DFT results

formula  symmetry  case  expt.  functional  result
3C-SiC  -  +1% (111) biaxial strain  unstrained SiC (3C, F-43m): electronic permittivity = 6.5; unstrained SiC (6-layer polytype, P63mc): size of the birefringence = 0.043 (at 589 nm, Thibault's sodium-light value); unstrained SiC (F-43m): refractive index = 2.55 (300 K)  PBEsol  lowest optical phonon at the zone centre (negative if imaginary) 768.7 cm⁻¹; mean electronic relative permittivity 7.093; long-wavelength refractive index (mean over directions) 2.663; birefringence (extraordinary less ordinary index) -0.017
In2NSb  P-4m2  -  -  PET-MAD-S 1.6 (machine-learned potential)  lowest optical phonon at the zone centre (negative if imaginary) 70.30 cm⁻¹